1. trigonal ThCu2CaS4 (P-3m1): r2SCAN meta-GGA formation energy -1.44 eV per atom
2. CsCl-type MgTb: r2SCAN meta-GGA (remark: 4f moments left out) magnetic moment 0.00 μB per atom
3. tetragonal Be3Cu2Fe (P4/mmm): r2SCAN meta-GGA magnetic moment 0.35 μB per atom
4. orthorhombic AlReSi (Fmm2): r2SCAN meta-GGA magnetic moment 0.00 μB per atom
5. hexagonal CeSi2 (P6/mmm): DFT (PBEsol) phonon-limited resistivity at 300 K along the best direction 11.46 μΩ cm, ratio of the highest to the lowest resistivity by direction 2.54, phonon-limited resistivity at 77 K by Ziman's formula 1.54 μΩ cm, rise of the phonon-limited resistivity with temperature at 300 K 0.41 % per K, Drude lifetime of the electrons at 300 K 26.3 fs, plasma energy in PBEsol 3.60 eV
6. monoclinic BiSbI2 (C2/m): r2SCAN+D4 volume 40.4 Å³ per atom
7. hexagonal WC: r2SCAN meta-GGA volume 10.4 Å³ per atom; vs measured: volume 10.32 Å³/atom (diffraction)
8. Cs3OCl (P63/mmc): r2SCAN+rVV10 formation energy -1.65 eV per atom